{"compound": "copper silver bromide Cu3AgBr4", "space_group": "No. 221", "method": "PET-OMAD-S (machine-learned potential)", "G_H [GPa]": 9.37, "isotropic Young's modulus in the Voigt–Reuss–Hill (VRH) scheme [GPa]": 26.84, "highest phonon frequency at q = 0 for the cell used in the calculation [cm⁻¹]": 181.1, "Poisson's ratio (Voigt–Reuss–Hill average)": 0.432, "longitudinal wave speed c_L in a polycrystal [km s⁻¹]": 3.466, "polycrystalline transverse sound velocity [km s⁻¹]": 1.197}
{"compound": "ordered In0.5Ga0.5N", "space_group": "No. 160", "method": "GGA-PBEsol", "G_H [GPa]": 70.30, "isotropic Young's modulus in the Voigt–Reuss–Hill (VRH) scheme [GPa]": 183.0, "elastic constant C11 [GPa]": 260.8, "elastic constant C12 [GPa]": 99.29, "elastic constant C13 [GPa]": 87.05}
{"compound": "antifluorite Na2S", "space_group": "No. 225", "system": "at p = 6 GPa", "method": "GGA-PBEsol", "G_H [GPa]": 20.39, "isotropic Young's modulus in the Voigt–Reuss–Hill (VRH) scheme [GPa]": 54.29, "elastic constant C11 [GPa]": 79.47, "elastic constant C12 [GPa]": 40.76, "elastic constant C44 [GPa]": 21.11, "lab value": "Na2S (antifluorite, Fm-3m) at ambient pressure: C11 = 81.4 GPa, C12 = 33.4 GPa, C44 = 21.3 GPa"}
{"compound": "rubidium lutetium sulfide RbLuS2", "space_group": "No. 166", "method": "GGA-PBEsol", "G_H [GPa]": 30.95, "isotropic Young's modulus in the Voigt–Reuss–Hill (VRH) scheme [GPa]": 76.61, "elastic constant C11 [GPa]": 94.51, "elastic constant C12 [GPa]": 24.50, "elastic constant C13 [GPa]": 27.19}
{"compound": "tantalum niobium nitride TaNbN", "space_group": "No. 129", "method": "PET-OMat-S (machine-learned potential)", "G_H [GPa]": 81.66, "isotropic Young's modulus in the Voigt–Reuss–Hill (VRH) scheme [GPa]": 220.8, "elastic constant C11 [GPa]": 372.3, "elastic constant C12 [GPa]": 196.7, "elastic constant C13 [GPa]": 201.8, "elastic constant C33 [GPa]": 301.4}
{"compound": "zinc-blende GaSb", "system": "at p = 2 GPa", "method": "GGA-PBEsol", "G_H [GPa]": 32.68, "isotropic Young's modulus in the Voigt–Reuss–Hill (VRH) scheme [GPa]": 83.27, "elastic constant C11 [GPa]": 91.34, "elastic constant C12 [GPa]": 46.36, "elastic constant C44 [GPa]": 41.99, "lab value": "GaSb (F-43m) at ambient pressure: shear modulus = 34.2 GPa (isotropic average of measured elastic constants), C44 = 43.3 GPa (single crystal, 298 K, adiabatic); GaSb (ZnS type, F-43m) at ambient pressure: C11 = 88.5 GPa (single crystal, adiabatic), C12 = 40.4 GPa (single crystal, adiabatic); GaSb (sphalerite, F-43m) at ambient pressure: Young's modulus = 76 GPa"}
{"compound": "copper indium scandium oxide Cu2InScO4", "space_group": "No. 166", "method": "GGA-PBEsol", "G_H [GPa]": 41.54, "isotropic Young's modulus in the Voigt–Reuss–Hill (VRH) scheme [GPa]": 113.5, "elastic constant C11 [GPa]": 196.4, "elastic constant C12 [GPa]": 75.17, "elastic constant C13 [GPa]": 109.4}
{"compound": "TaW2 intermetallic", "space_group": "No. 139", "method": "PET-OMAD-S (machine-learned potential)", "G_H [GPa]": 94.71, "isotropic Young's modulus in the Voigt–Reuss–Hill (VRH) scheme [GPa]": 252.3, "elastic constant C11 [GPa]": 379.2, "elastic constant C12 [GPa]": 192.1, "elastic constant C13 [GPa]": 189.0, "elastic constant C33 [GPa]": 358.2}
{"compound": "magnesium antimonide Mg3Sb2", "space_group": "No. 164", "method": "DFT-LDA", "G_H [GPa]": 20.60, "isotropic Young's modulus in the Voigt–Reuss–Hill (VRH) scheme [GPa]": 54.06, "elastic constant C11 [GPa]": 83.21, "elastic constant C12 [GPa]": 43.08, "elastic constant C13 [GPa]": 24.26, "elastic constant C33 [GPa]": 84.22, "lab value": "shear modulus = 15.7 GPa (resonant ultrasound spectroscopy), Young's modulus = 41 GPa (approximate value)"}
{"compound": "TiTaMo2 intermetallic", "space_group": "No. 225", "method": "EAM (force field)", "G_H [GPa]": 86.34, "isotropic Young's modulus in the Voigt–Reuss–Hill (VRH) scheme [GPa]": 227.1, "elastic constant C11 [GPa]": 296.0, "elastic constant C12 [GPa]": 158.7, "elastic constant C44 [GPa]": 100.6, "Poisson's ratio (Voigt–Reuss–Hill average)": 0.315}
{"compound": "ordered Al0.5In0.5P", "space_group": "No. 115", "method": "GGA-PBEsol", "G_H [GPa]": 38.13, "isotropic Young's modulus in the Voigt–Reuss–Hill (VRH) scheme [GPa]": 98.14, "highest phonon frequency at q = 0 for the cell used in the calculation [cm⁻¹]": 413.3, "InP–AlP mixing energy (F-43m endmembers as reference) [meV/atom]": 11.18, "Poisson's ratio (Voigt–Reuss–Hill average)": 0.287, "longitudinal wave speed c_L in a polycrystal [km s⁻¹]": 5.853}
{"compound": "rock-salt LiBr", "space_group": "No. 225", "method": "PET-OMAD-S (machine-learned potential)", "G_H [GPa]": 19.05, "isotropic Young's modulus in the Voigt–Reuss–Hill (VRH) scheme [GPa]": 47.11, "elastic constant C11 [GPa]": 53.88, "elastic constant C12 [GPa]": 17.79, "elastic constant C44 [GPa]": 19.74, "highest phonon frequency at q = 0 for the cell used in the calculation [cm⁻¹]": 211.0, "lab value": "shear modulus = 14.7 GPa (rock salt, 300 K, Hill average of single-crystal elastic constants, ultrasonic pulse), Young's modulus = 37.67 GPa (NaCl structure, polycrystal, 298 K, Voigt-Reuss-Hill average of single-crystal constants, from single-crystal elastic constants), C11 = 39.2 GPa (NaCl type, single crystal, 300 K, adiabatic), C12 = 18.8 GPa (single crystal, 298 K), C44 = 19.1 GPa (rock salt, single crystal)"}
{"compound": "GaBP2", "space_group": "No. 115", "system": "+1% equibiaxial strain in (001)", "method": "GGA-PBEsol", "G_H [GPa]": 82.16, "isotropic Young's modulus in the Voigt–Reuss–Hill (VRH) scheme [GPa]": 197.7, "elastic constant C11 [GPa]": 221.6, "elastic constant C12 [GPa]": 32.37, "elastic constant C13 [GPa]": 69.62}
{"compound": "half-Heusler TiNiSn", "space_group": "F-43m", "method": "PET-OMAD-S (machine-learned potential)", "G_H [GPa]": 68.73, "isotropic Young's modulus in the Voigt–Reuss–Hill (VRH) scheme [GPa]": 174.3, "elastic constant C11 [GPa]": 229.2, "elastic constant C12 [GPa]": 73.01, "elastic constant C44 [GPa]": 63.09, "highest phonon frequency at q = 0 for the cell used in the calculation [cm⁻¹]": 263.0, "lab value": "shear modulus = 67.5 GPa (half-Heusler, isotropic polycrystal, printed as c44, RUS), Young's modulus = 171.6 GPa"}
{"compound": "TaW3", "space_group": "Cmmm", "method": "EAM (force field)", "G_H [GPa]": 128.2, "isotropic Young's modulus in the Voigt–Reuss–Hill (VRH) scheme [GPa]": 333.2, "Poisson's ratio (Voigt–Reuss–Hill average)": 0.299, "longitudinal wave speed c_L in a polycrystal [km s⁻¹]": 4.897, "polycrystalline transverse sound velocity [km s⁻¹]": 2.621, "Debye temperature (elastic) [K]": 343.8}
{"compound": "Ga2AlPN2", "space_group": "No. 119", "method": "PET-OMat-S (machine-learned potential)", "G_H [GPa]": 70.06, "isotropic Young's modulus in the Voigt–Reuss–Hill (VRH) scheme [GPa]": 177.7, "elastic constant C11 [GPa]": 244.2, "elastic constant C12 [GPa]": 51.01, "elastic constant C13 [GPa]": 98.41, "elastic constant C33 [GPa]": 169.5}
{"compound": "NaSbF6", "space_group": "Fm-3m", "system": "at 5 GPa", "method": "GGA-PBEsol", "G_H [GPa]": 14.63, "isotropic Young's modulus in the Voigt–Reuss–Hill (VRH) scheme [GPa]": 40.34, "elastic constant C11 [GPa]": 141.6, "elastic constant C12 [GPa]": 12.46, "elastic constant C44 [GPa]": 1.53}
{"compound": "InB3N4", "space_group": "No. 215", "method": "GGA-PBEsol", "G_H [GPa]": 151.0, "isotropic Young's modulus in the Voigt–Reuss–Hill (VRH) scheme [GPa]": 383.5, "highest phonon frequency at q = 0 for the cell used in the calculation [cm⁻¹]": 991.7, "BN–InN mixing energy (F-43m endmembers as reference) [meV/atom]": 700.7, "Poisson's ratio (Voigt–Reuss–Hill average)": 0.270, "empirical-model Hv [GPa]": 22.80}
{"compound": "InAl2N2Sb", "space_group": "No. 119", "method": "PET-OMAD-S (machine-learned potential)", "G_H [GPa]": 30.74, "isotropic Young's modulus in the Voigt–Reuss–Hill (VRH) scheme [GPa]": 83.99, "elastic constant C11 [GPa]": 133.3, "elastic constant C12 [GPa]": 81.39, "elastic constant C13 [GPa]": 93.36, "elastic constant C33 [GPa]": 140.6}
{"compound": "stannite Cu2ZnGeTe4", "method": "PET-OMAD-S (machine-learned potential)", "G_H [GPa]": 21.98, "isotropic Young's modulus in the Voigt–Reuss–Hill (VRH) scheme [GPa]": 58.07, "elastic constant C11 [GPa]": 72.65, "elastic constant C12 [GPa]": 44.74, "elastic constant C13 [GPa]": 44.86, "elastic constant C33 [GPa]": 71.66}
{"compound": "rock-salt NbC", "space_group": "No. 225", "system": "at p = 5 GPa", "method": "PET-OMAD-S (machine-learned potential)", "G_H [GPa]": 143.1, "isotropic Young's modulus in the Voigt–Reuss–Hill (VRH) scheme [GPa]": 368.6, "elastic constant C11 [GPa]": 588.5, "elastic constant C12 [GPa]": 141.0, "elastic constant C44 [GPa]": 105.2, "Poisson's ratio (Voigt–Reuss–Hill average)": 0.288, "lab value": "NbC (Fm-3m) at ambient pressure: Young's modulus = 488 GPa (room-temperature experiment of Brown et al. 1966), Poisson's ratio = 0.22 (298 K); NbC (cubic, Fm-3m) at ambient pressure: shear modulus = 200 GPa (293 K); NbC (rock salt, Fm-3m) at ambient pressure: C11 = 620 GPa (single crystal), C12 = 200 GPa (single crystal), C44 = 150 GPa (single crystal)"}
{"compound": "B1 SrTe", "method": "PET-OMAD-S (machine-learned potential)", "G_H [GPa]": 20.38, "isotropic Young's modulus in the Voigt–Reuss–Hill (VRH) scheme [GPa]": 50.55, "elastic constant C11 [GPa]": 80.72, "elastic constant C12 [GPa]": 8.34, "elastic constant C44 [GPa]": 13.59, "Poisson's ratio (Voigt–Reuss–Hill average)": 0.240}
{"compound": "CdCl2", "space_group": "Pnnm", "system": "on the lattice of CaCl2", "method": "GGA-PBEsol", "remark": "doubtful: a control may not isolate what it is meant to, or may not be quite as described", "G_H [GPa]": 7.43, "isotropic Young's modulus in the Voigt–Reuss–Hill (VRH) scheme [GPa]": 19.38}
{"compound": "chalcopyrite ZnGeAs2", "space_group": "No. 122", "method": "PET-OMAD-S (machine-learned potential)", "G_H [GPa]": 36.83, "isotropic Young's modulus in the Voigt–Reuss–Hill (VRH) scheme [GPa]": 93.02, "elastic constant C11 [GPa]": 98.55, "elastic constant C12 [GPa]": 50.79, "elastic constant C13 [GPa]": 48.03, "elastic constant C33 [GPa]": 97.48}